Calculated properties

TaNb2N3 [P-6m2], under +1.5% of biaxial strain in the (0001) plane by DFT (PBEsol) -> unit-cell parameter a 2.975 angstrom, lattice parameter c 8.543 angstrom
Ga8Se7S [P3m1] by PBE+D3(BJ) -> unit-cell parameter a 3.760 angstrom, lattice parameter c 31.62 angstrom
NiAs-type NiBi [P63/mmc] by DFT (r2SCAN) -> unit-cell parameter a 4.123 angstrom, lattice parameter c 5.231 angstrom; vs observed: a = 4.078, c = 5.371 Å (NiAs type)
ordered Mg0.5Zn0.5O [C2/m] by DFT (r2SCAN) -> unit-cell parameter a 15.57 angstrom, cell parameter along the b axis 2.998 angstrom, lattice parameter c 5.183 angstrom
SnPb3S4 [P4/mmm], bismuth substitutional on sulfur (next to 2 Pb and 4 Sn), 6.25% Bi by DFT (r2SCAN) -> unit-cell parameter a 4.210 angstrom, lattice parameter c 11.98 angstrom, mean distance between the dopant and its 6 nearest neighbours 3.086 angstrom, change in average atomic volume 1.299 %
D03 triiron silicide, germanium substitutional on silicon, 1 in 8 by DFT (PBEsol) -> unit-cell parameter a 5.546 angstrom, mean distance between the dopant and its 8 nearest neighbours 2.430 angstrom, change in average atomic volume 0.792 %
BaPbTi2O6 [Pmm2] by DFT (PBEsol) -> unit-cell parameter a 3.928 angstrom, cell parameter along the b axis 7.843 angstrom, lattice parameter c 4.102 angstrom
SnMg2SiO6 [R3], antimony substitutional on silicon, 1 in 4 by DFT (PBEsol) -> unit-cell parameter a 5.124 angstrom, lattice parameter c 13.82 angstrom, mean distance between the dopant and its 6 nearest neighbours 2.087 angstrom, change in average atomic volume 4.722 %
CaPd2Si2 [I4/mmm], Ge substituting for Si, 1 in 10 by DFT (r2SCAN) -> unit-cell parameter a 4.205 angstrom, lattice parameter c 9.916 angstrom, mean distance between the dopant and its 5 nearest neighbours 2.517 angstrom, change in average atomic volume 0.771 %
ordered InSe0.5S0.5, antimony substitutional on selenium in a sheet, 1 in 8 by DFT (PBEsol) -> unit-cell parameter a 3.963 angstrom, cell parameter along the b axis 6.859 angstrom, out-of-plane distance between the outermost atoms 5.553 angstrom, mean distance between the dopant and its 3 nearest neighbours 2.750 angstrom, change in the in-plane area per atom 2.232 %
ordered Ge0.7Si0.3 [Cm], arsenic substitutional on germanium (site 1 of 7), 1 in 21 by DFT (PBEsol) -> unit-cell parameter a 6.883 angstrom, cell parameter along the b axis 3.974 angstrom, lattice parameter c 16.32 angstrom, mean distance between the dopant and its 4 nearest neighbours 2.491 angstrom, change in average atomic volume 0.402 %
BiCo3InS2 [R-3m] by DFT (PBEsol) -> unit-cell parameter a 5.348 angstrom, lattice parameter c 13.23 angstrom
AlGa2As3 [Cm], tin substitutional on gallium, 1 in 10 by DFT (PBE) -> unit-cell parameter a 7.105 angstrom, cell parameter along the b axis 12.31 angstrom, lattice parameter c 4.112 angstrom, mean distance between the dopant and its 4 nearest neighbours 2.677 angstrom, change in average atomic volume 2.644 %
Nd2CuO4 [I4/mmm] by DFT (PBEsol) -> unit-cell parameter a 3.892 angstrom, lattice parameter c 11.75 angstrom, theoretical density 7.765 g/cm³, mean nearest-neighbor separation 2.146 angstrom, minimum interatomic distance 1.946 angstrom; vs observed: a = 3.938, c = 12.14 Å (20 K, diffraction), density = 7.3 g/cm³ (tetragonal)
Zn4CdMgO6 [P3m1], indium substitutional on zinc (site 4 of 4), 1 in 12 by DFT (PBE) -> unit-cell parameter a 3.348 angstrom, lattice parameter c 16.38 angstrom, mean distance between the dopant and its 4 nearest neighbours 2.108 angstrom, change in average atomic volume 2.056 %
hexagonal gallium(III) phosphide, zinc substitutional on gallium, 1 in 18 by DFT (PBEsol) -> unit-cell parameter a 3.822 angstrom, lattice parameter c 6.329 angstrom, mean distance between the dopant and its 4 nearest neighbours 2.335 angstrom, change in average atomic volume -0.363 %
TiMo3N4 [P-6m2], S substituting for N (next to 3 Mo and 3 Ti), 25% S by DFT (r2SCAN) -> unit-cell parameter a 2.926 angstrom, lattice parameter c 11.85 angstrom, mean distance between the dopant and its 6 nearest neighbours 2.432 angstrom, change in average atomic volume 10.54 %
CdCl2 [C2/m] by rev-vdW-DF2 -> unit-cell parameter a 6.678 angstrom, cell parameter along the b axis 3.855 angstrom, lattice parameter c 6.214 angstrom
rock-salt lithium bromide by DFT (PBEsol) -> unit-cell parameter a 5.411 angstrom, theoretical density 3.641 g/cm³, mean nearest-neighbor separation 2.705 angstrom, minimum interatomic distance 2.705 angstrom; vs observed: a = 5.5 Å (rock-salt, powder X-ray diffraction), density = 3.47 g/cm³ (rock salt, 295 K, X-ray density)
Hf2TiSnS8 [Cm] by PBE+D3(BJ) -> unit-cell parameter a 13.09 angstrom, cell parameter along the b axis 3.562 angstrom, lattice parameter c 12.42 angstrom, theoretical density 5.113 g/cm³, mean nearest-neighbor separation 2.490 angstrom, lattice angle β of the conventional cell 119.0 °
ordered CdS0.5Se0.5 [P-4m2] by DFT (PBE) -> unit-cell parameter a 4.290 angstrom, lattice parameter c 6.070 angstrom, theoretical density 4.992 g/cm³, mean nearest-neighbor separation 2.607 angstrom, mean separation ⟨d⟩ between cadmium and its 4 closest neighbors 2.628 angstrom
MoSi2-type AlCr2 by DFT (PBE) -> unit-cell parameter a 2.962 angstrom, lattice parameter c 8.637 angstrom, theoretical density 5.742 g/cm³, mean nearest-neighbor separation 2.465 angstrom, minimum interatomic distance 2.382 angstrom; vs observed: a = 3.005, c = 8.649 Å (C11b), density = 5.633 g/cm³ (X-ray)
rock-salt strontium sulphide [Fm-3m], chlorine substitutional on sulfur, 1 in 16 by DFT (PBE) -> unit-cell parameter a 6.048 angstrom, mean distance between the dopant and its 6 nearest neighbours 3.123 angstrom, change in average atomic volume -0.402 %
ordered Hf0.5Ti0.5Se2 [C2/m] by PBE+D3(BJ) -> unit-cell parameter a 13.46 angstrom, cell parameter along the b axis 3.604 angstrom, lattice parameter c 6.244 angstrom, theoretical density 6.702 g/cm³, mean nearest-neighbor separation 2.583 angstrom, lattice angle β of the conventional cell 117.5 °
Co6ZrGe6 [P-31m], lead substitutional on germanium (site 3 of 3), 1 in 18 by DFT (PBE) -> unit-cell parameter a 5.098 angstrom, lattice parameter c 7.841 angstrom, mean distance between the dopant and its 6 nearest neighbours 2.581 angstrom, change in average atomic volume 2.170 %
ordered Ga0.6Al0.4Sb [R3m] by DFT (PBE) -> unit-cell parameter a 4.402 angstrom, lattice parameter c 53.84 angstrom, theoretical density 4.809 g/cm³, mean nearest-neighbor separation 2.693 angstrom, minimum interatomic distance 2.688 angstrom
MoW3S6Te2 [Pm] by r2SCAN+D3(BJ) -> unit-cell parameter a 5.607 angstrom, cell parameter along the b axis 3.259 angstrom, lattice parameter c 13.14 angstrom, theoretical density 7.579 g/cm³, mean nearest-neighbor separation 2.450 angstrom, lattice angle β of the conventional cell 92.29 °
ordered AlAs0.25Sb0.75 [Amm2], cadmium substitutional on aluminum (next to 4 Sb), 1 in 16 by DFT (r2SCAN) -> unit-cell parameter a 4.260 angstrom, cell parameter along the b axis 8.617 angstrom, lattice parameter c 12.21 angstrom, mean distance between the dopant and its 4 nearest neighbours 2.751 angstrom, change in average atomic volume 0.749 %
W2SSe2Te [P3m1] by r2SCAN+D3(BJ) -> unit-cell parameter a 3.321 angstrom, lattice parameter c 13.15 angstrom
MoPb2 [P6222] by DFT (PBEsol) -> unit-cell parameter a 5.445 angstrom, lattice parameter c 7.546 angstrom, theoretical density 13.12 g/cm³, mean nearest-neighbor separation 2.953 angstrom, minimum interatomic distance 2.953 angstrom
HgCdAsI [R3m] by DFT (PBE) -> unit-cell parameter a 4.591 angstrom, lattice parameter c 23.23 angstrom, theoretical density 6.049 g/cm³, mean nearest-neighbor separation 2.723 angstrom, minimum interatomic distance 2.548 angstrom
CuC2N2S2 [P-1], B substituting for C, 12.5% B by PBE+D3(BJ) -> unit-cell parameter a 3.817 angstrom, cell parameter along the b axis 5.563 angstrom, lattice parameter c 5.931 angstrom, ⟨dNN⟩ at the dopant site 1.284 angstrom, change in average atomic volume -0.660 %